compound & space group & system & functional & remark & result & lab value \\
\hline
orthorhombic VTl₃Se₂S₂ & Fmm2 & - & DFT (PBEsol) & - & highest Γ-point phonon frequency of the simulation cell 471.3 1/cm; mixing enthalpy with respect to I4̄3m Tl₃VS₄ and I4̄3m Tl₃VSe₄ -1.888 meV/atom & - \\
orthorhombic TmZn₂ intermetallic & Imma & - & DFT (PBEsol) & - & mean atomic volume 19.1 A^3/atom & volume 19.50 Å³/atom (diffraction) \\
cubic yttrium indium nitride Y₃InN & Pm3̄m & under biaxial strain of +0.75% in the (001) plane & DFT (PBEsol) & without LO-TO splitting & highest Γ-point phonon frequency 425 1/cm & - \\
β-AlCuO₂ & - & - & AM05 & - & formation enthalpy -1.88 eV per atom & - \\